DFT results

sX-LDA run on Ca4InSb (space group P4/mmm), neutral In vacancy, 24-atom cell finished: near-Fermi-level density of states (DOS, window half-width ≈ 0.4 eV) = 0.473 states/eV per atom
optB86b-vdW run on A-type yttria (101̄1) surface, thickness t = 22.1 Å (remark: doubtful: it includes the strain energy of another functional's geometry) finished: surface energy = 2.2 J m-2; vs observed: Y2O3 (cubic, Ia-3): mean surface energy = 1.66 J/m² (surface enthalpy)
MACE-MPA-0 (machine-learned potential) run on tetragonal Ni₃PtCo (space group I4mm, #107) finished: VRH shear modulus G = 93.75 GPa, aggregate Young's modulus Y (VRH) = 245.6 GPa, single-crystal elastic constant C11 = 369.7 GPa, single-crystal elastic constant C12 = 109.1 GPa, single-crystal elastic constant C13 = 174.1 GPa, single-crystal elastic constant C33 = 282.8 GPa
r2SCAN run on rhombohedral MoScO₂ (space group R3̄m, #166) (remark: doubtful: it includes the strain energy of another functional's geometry) finished: E_form = -2.3 eV atom⁻¹
rev-vdW-DF2 run on tetragonal InPd₅Ge (space group P4/mmm, #123), Zn_Pd (12-fold site), 1-in-20 replacement finished: near-Fermi-level density of states (DOS, window half-width ≈ 0.4 eV) = 0.254 states/eV per atom
TM run on rhombohedral SnNi₅ (space group R32, #155) finished: spin polarization ratio near the Fermi energy = -17.84 %, maximum local spin moment = 0.239 Bohr magnetons
r2SCAN+D3(BJ) run on orthorhombic VMoS₃Se (space group Pmm2, #25), neutral Se_S (site 3 of 3), 24-atom simulation cell finished: near-Fermi-level density of states (DOS, window half-width ≈ 0.4 eV) = 0.501 states/eV per atom
HSE06 run on monoclinic Zn₂CdS₃ (space group Cm, #8), neutral V_Cd (site 1 of 2), 36-atom supercell, referenced to the pure elements (remark: doubtful: it includes the strain energy of another functional's geometry) finished: formation enthalpy = 5.0 eV
HSE06 run on orthorhombic LuGaO₃ (space group Cmcm, #63) finished: calculated E_gap = 5.1 eV
r2SCAN run on Au2AgSn4 (space group R-3m), Ga substituting for Sn (4-fold site), 25% Ga finished: near-Fermi-level density of states (DOS, window half-width ≈ 0.4 eV) = 0.341 states/eV per atom
r2SCAN run on monoclinic Al₂Ga₃As₅ (space group Cm, #8) finished: unit-cell edge length a = 6.944 Å, b-axis length = 20.05 Å, c-axis length = 4.010 Å
r2SCAN run on hexagonal NaO (sodium peroxide) (space group P6₃/mmc, #194), neutral V_Na (site 2 of 2), 32-atom cell, O-rich growth conditions finished: formation enthalpy = 0.5 eV
r2SCAN run on TiCo3 (space group P63/mmc) (remark: doubtful) finished: volume per atom = 12 Å³ per atom; vs observed: TiCo3 (Pm-3m): volume = 11.38 Å³/atom (diffraction)
CAM-B3LYP run on triclinic VMnMgP₂O₈F₂ (space group P1̄, #2), neutral Vac_O (site 4 of 4), 30-atom simulation cell (remark: doubtful) finished: calculated widest band gap in the vicinity of the Fermi level = 2.961 eV
r2SCAN+SOC run on orthorhombic NbTaTi₂C₄ (space group Pmmm, #47), neutral Nb_Ta, 32-atom supercell, referenced to the pure elements (remark: doubtful: it includes the strain energy of another functional's geometry) finished: formation enthalpy = 0.2 eV
HSEsol run on ZnHg₃S₄, thin film exposing the (010) face, ~8 Å thick, indexed on the ordered crystal's axes, outermost S replaced by Se finished: electron affinity (EA) = 4.3 eV